Calculated properties

crystal  space group  case  experimental value  method  remark  result
ScGaAl2N4  P4mm  at 2 GPa  -  HSE06 hybrid DFT  -  computed min. direct gap 1.883 eV
BaHgSe₂  Amm2  -  BaHgSe2 (Pmc21): band gap = 1.56 eV (optical diffuse reflectance spectroscopy)  Hartree-Fock  -  computed min. direct gap 7.529 eV
Sr2AsBr  R-3m  +1.2% biaxial strain in the (0001) plane  -  HSE06 hybrid DFT  -  computed min. direct gap 2.073 eV
R-Nb₂O₅  C2/m  uniaxially strained by -1% along [010]  unstrained Nb2O5 (orthorhombic, Pbam): band gap = 3.5 eV  GW (G0W0@r²SCAN)  -  computed min. direct gap 4.480 eV
AsLi₃  Pm3̄n  lattice fixed to that of Li₃P  -  DFT (PBEsol)  -  computed min. direct gap 0.827 eV
RbK2LaBr6  R3  +0.5% biaxial strain in the (0001) plane  -  r²SCAN+D3(BJ)  -  computed min. direct gap 4.562 eV
KAu3S2  P-3m1  -  -  B1WC  -  computed min. direct gap 2.959 eV
A-type Y2O3  P-3m1  +1.8% shear strain between [0001] and [11-20]  unstrained Y2O3 (cubic, Ia-3): band gap = 5.6 eV  HSE06 hybrid DFT  -  computed min. direct gap 6.018 eV
Br₂Cl₂Cu₂Hg  C2  -  -  DFT-LDA  doubtful: the gap is so narrow that the bands may be crossed or inverted  computed min. direct gap 0.098 eV
Sc2InGaN4  P3m1  -  -  DD-r²SCANH  -  computed min. direct gap 2.649 eV
SrMg2Zr2O7  Imm2  on the lattice of SrMg2Ti2O7  -  HSE06 hybrid DFT  -  computed min. direct gap 5.522 eV
Al₄As₃P  Amm2  at p = 6 GPa  -  MGGAC  -  computed min. direct gap 2.142 eV
Cd₂MgO₇Zn₄  Cm  biaxially strained by +1% in the (001) plane, cell otherwise fixed  -  PBE0  -  computed min. direct gap 3.084 eV; energy difference ΔE with respect to the unstrained lattice 2.424 meV per atom; mean in-plane normal stress in the tension-positive convention 3.534 GPa
As₃Ga₂In₄P₃  Pmm2  -  -  optB88-vdW  doubtful: the gap is so narrow that the bands may be crossed or inverted  computed min. direct gap 0.054 eV
Be₂SSe₄Zn₃  R3m  at p = 2 GPa  -  HSE06 hybrid DFT  -  computed min. direct gap 3.105 eV
BrF₄NO  I4cm  at p = 3 GPa  -  HSE06+D3  -  computed min. direct gap 3.276 eV